DFT results

[LAK] (010) monoclinic lithium metaborate surface, 8.7 Å film: CBM depth below vacuum = 0.90 eV
[HSEsol] (10-10) wurtzite zinc(II) oxide surface (space group No. 186), 11.2 Å film: CBM depth below vacuum = 4.62 eV [experiment: electron affinity 4.6 eV (single crystal, (10-10) face, sputtered and annealed, extrapolated to time zero after annealing, ARUPS)]
[PBE] (11-20) BaTaSbO6 surface (space group No. 149), 8.1 Å film: CBM depth below vacuum = 4.83 eV
[r2SCAN] magnesium iodide, atomically thin sheet: CBM depth below vacuum = 2.48 eV
[PBEsol] Li2GeO3 (space group Cmc21), (100) surface, 14.4 Å film: CBM depth below vacuum = 2.51 eV
[PBEsol] Nb2AsP (space group Imm2), (010) surface, 3.4 Å film: CBM depth below vacuum = 4.98 eV
[BLYP] YScN2 (space group P4/mmm), (110) surface, 11.8 Å film: CBM depth below vacuum = 2.81 eV
[PBEsol] (100) yttrium tantalate surface (space group No. 119), 8.0 Å film: CBM depth below vacuum = 3.10 eV
[PBE] (100) Sr2HfZrO6 surface (space group No. 87), 8.7 Å film: CBM depth below vacuum = 2.24 eV
[HSE06@PBE] In3GaSe4 (space group Cm), sheet, 1 layer (remark: doubtful): CBM depth below vacuum = 4.16 eV
[revPBE] titania(B), (100) slab, 11.7 Å film: CBM depth below vacuum = 4.52 eV [experiment: TiO2 (phase not stated): electron affinity 4.1 eV]
[PBEsol] (11-20) GaAlNAs surface (space group No. 160), 5.3 Å film: CBM depth below vacuum = 4.30 eV
[PBE] 2H-SiC (space group P63mc), (10-10) surface, 13.3 Å film, hydrogen-capped: CBM depth below vacuum = 2.39 eV
[r²SCAN+rVV10] (11-20) GeSi5 surface (space group No. 156), 3.9 Å film, hydrogen-capped: CBM depth below vacuum = 2.83 eV
[PBE+D3(BJ)] (110) zinc-blende indium(III) phosphide surface (space group No. 216), 6.3 Å film: CBM depth below vacuum = 4.51 eV [experiment: electron affinity 4.38 eV (single crystal, (110) face, photoelectric threshold minus gap)]
[LDA] PbSnO2 (space group Imma), (110) surface, 7.9 Å film: CBM depth below vacuum = 3.56 eV
[LAK] ZrTiSn2S8, atomically thin sheet: CBM depth below vacuum = 6.23 eV
[HSE06@PBE] GaAl2Sb3, (11-20)-oriented film, about 9 Å thick ({110} on the underlying cubic axes): CBM depth below vacuum = 3.86 eV
[PBE0@PBE] WMoS4 (space group No. 8), atomically thin sheet, 2 layers (remark: doubtful): CBM depth below vacuum = 3.50 eV
[SCAN] (010) SnSiO4 surface (space group No. 65), 12.8 Å film: CBM depth below vacuum = 5.45 eV
[LDA] boron phosphide (space group No. 194), atomically thin sheet, 4 layers: CBM depth below vacuum = 5.21 eV
[HSE06@PBE] chalcopyrite AgGaSe2 (space group I-42d), (110) surface, 4.2 Å film: CBM depth below vacuum = 3.50 eV
[PBE+D3(BJ)] BiSbTe3 (space group R3m), sheet, 3 layers (remark: doubtful): CBM depth below vacuum = 4.45 eV
[HSE06@PBE] (110) NbNO surface (space group No. 109), 4.2 Å film: CBM depth below vacuum = 3.82 eV
[HSE03] (11-20) CdZnS2 surface (space group No. 160), 8.0 Å film: CBM depth below vacuum = 3.79 eV
[PBEsol] (11-20) InGaMgO4 surface (space group No. 160), 6.7 Å film: CBM depth below vacuum = 4.28 eV
[PBE+D3(BJ)] Cd2ZnCl6 (space group No. 12), atomically thin sheet, 2 layers: CBM depth below vacuum = 4.04 eV
[r2SCAN] (100) KO3Cl surface (space group No. 62), 13.8 Å film: CBM depth below vacuum = 0.98 eV
[PBE+D3(BJ)] (11-20) SiC3 surface (space group No. 160), 4.2 Å film: CBM depth below vacuum = 4.00 eV
[HSE06] (11-20) AgBiPI surface (space group No. 160), 4.1 Å film: CBM depth below vacuum = 3.63 eV
[PBEsol] (100) monoclinic gallium(III) oxide surface, 6.0 Å film: CBM depth below vacuum = 4.87 eV [experiment: electron affinity 4 eV (single crystal, (100) face, photoemission spectroscopy)]
[PBE] HgZnTe2 (space group R3m), (11-20) surface, 8.9 Å film: CBM depth below vacuum = 3.82 eV